Computed values

monoclinic La$_2$OTe$_2$ (P2$_1$/c) by DFT-r2SCAN => theoretical least direct gap 1.96 eV
tetragonal MgTe$_2$Zn (I$\bar{4}$2d) by HSE06+D3 => theoretical least direct gap 2.96 eV, theoretical band gap with spin-orbit coupling 2.67 eV, density 4.81 g/cm³, energy above competing phases 47 meV/atom
orthorhombic AgCu$_2$Se$_2$TaTe$_2$ (Cmm2) by DFT-r2SCAN => theoretical least direct gap 1.87 eV
monoclinic Cu$_2$O$_4$W (C2/c) by DFT-HSE06 => theoretical least direct gap 2.43 eV; vs experimental value: Cu2O4W (P1): band gap 1.97 eV (powder, diffuse reflectance)
LiGaGe2N4 (I-4) by DFT-HSE06 => theoretical least direct gap 3.84 eV, theoretical band gap with spin-orbit coupling 3.83 eV, density 5.30 g/cm³, energy above competing phases 8 meV/atom
trigonal CsGaH$_3$ (P$\bar{3}$m1) by DFT-r2SCAN => theoretical least direct gap 3.33 eV
Ra7Ba25O32 (P-6m2) by DFT-HSE06 => theoretical least direct gap 3.81 eV
orthorhombic HfPr$_2$S$_5$ (Pnma) by DFT-HSE06 (remark: 4f levels left out) => theoretical least direct gap 1.79 eV, theoretical band gap with spin-orbit coupling 1.76 eV
monoclinic iron(II) thiocyanate (C2/m) by DFT-HSE06 => theoretical least direct gap 2.97 eV
hexagonal Ge$_3$O$_9$Y$_2$ (P6$_3$/m) by DFT-HSE06 => theoretical least direct gap 5.49 eV
rhombohedral BTO by DFT-HSE06 => theoretical least direct gap 4.33 eV, theoretical band gap with spin-orbit coupling 3.95 eV; vs experimental value: BaTiO3 (perovskite): band gap 3.2 eV (approximate, undoped); BaTiO3 (tetragonal, P4mm): smallest direct gap 3.05 eV (single crystal, 298 K, from k^2 extrapolation, optical absorption edge)
trigonal CaIr$_2$P$_2$ (P3$_2$21) by DFT-HSE06 => theoretical least direct gap 0.73 eV, theoretical band gap with spin-orbit coupling 0.57 eV
Ce3Ni3Sb4 (I-43d) by DFT-HSE06 => theoretical least direct gap 0.87 eV
hexagonal ORa$_3$Sn (P6$_3$/mmc) by DFT-HSE06 => theoretical least direct gap 0.72 eV, theoretical band gap with spin-orbit coupling 0.51 eV, density 7.45 g/cm³, energy above competing phases 27 meV/atom
orthorhombic As$_3$B$_5$S$_3$ (Pna2$_1$) by DFT-HSE06 => theoretical least direct gap 2.30 eV, theoretical band gap with spin-orbit coupling 2.27 eV
tetragonal Al$_2$As$_4$SiZn (I$\bar{4}$) by DFT-HSE06 => theoretical least direct gap 1.82 eV, theoretical band gap with spin-orbit coupling 1.72 eV, density 4.16 g/cm³, energy above competing phases 17 meV/atom
cubic barium sulfide (Pm$\bar{3}$m) by DFT-HSE06 => theoretical least direct gap 2.55 eV, theoretical band gap with spin-orbit coupling 2.46 eV; vs experimental value: BaS (NaCl structure, Fm-3m): smallest direct gap 3.94 eV (2 K, at X); BaS (rock salt, Fm-3m): band gap 3.8 eV (indirect)
triclinic Li$_3$MgO$_5$Ta (P$\bar{1}$) by DFT-r2SCAN => theoretical least direct gap 4.82 eV
orthorhombic AlInO$_3$ (Pna2$_1$) by DFT-HSE06 => theoretical least direct gap 4.22 eV, density 5.60 g/cm³, energy above competing phases 71 meV/atom
tetragonal BO$_4$V (I$\bar{4}$) by r2SCAN+U+rVV10 => theoretical least direct gap 3.39 eV
TaS2Br2 (C2/m) by DFT-HSE06 => theoretical least direct gap 2.44 eV
monoclinic AsGa$_4$Sb$_3$ (C2) by DFT-HSE06 => theoretical least direct gap 0.91 eV, theoretical band gap with spin-orbit coupling 0.70 eV; vs experimental value: GaAs0.25Sb0.75 (alloy, F-43m): band gap 0.68 eV (polycrystal, 300 K, optical)
Li16Zn8Al16Se39 (P1) by DFT-HSE06 => theoretical least direct gap 3.17 eV, theoretical band gap with spin-orbit coupling 3.13 eV
monoclinic yttrium niobate (P2/c) by DFT-HSE06 => theoretical least direct gap 5.32 eV, theoretical band gap with spin-orbit coupling 4.97 eV; vs experimental value: YNbO4 (monoclinic fergusonite, C2/c): band gap 4.55 eV (powder, UV-vis diffuse reflectance)
tetragonal BeSe$_2$Zn (I$\bar{4}$2d) by DFT-HSE06 => theoretical least direct gap 3.61 eV
CdZn3O4 (P3m1) by DFT-r2SCAN => theoretical least direct gap 0.55 eV; vs experimental value: CdZn3O4 (alloy, P63mc): band gap 2.46 eV (film, near-band-edge luminescence)
orthorhombic BaCaGeO$_4$ (Pnma) by DFT-HSE06 => theoretical least direct gap 5.54 eV
Zn6CF16 (I-43m) by DFT-HSE06 => theoretical least direct gap 6.82 eV
monoclinic AgBeCuSiTe$_4$ (Pc) by HSE06+D3 => theoretical least direct gap 2.00 eV, theoretical band gap with spin-orbit coupling 1.48 eV, density 5.92 g/cm³, energy above competing phases 3 meV/atom
rhombohedral O$_6$Pb$_3$Sn (R3) by DFT-HSE06 => theoretical least direct gap 2.50 eV
Cd2Zn3Se3S2 (P21) by DFT-HSE06 => theoretical least direct gap 2.28 eV, theoretical band gap with spin-orbit coupling 2.20 eV
triclinic H$_6$Na$_8$O$_8$ (P$\bar{1}$) by DFT-HSE06 => theoretical least direct gap 4.29 eV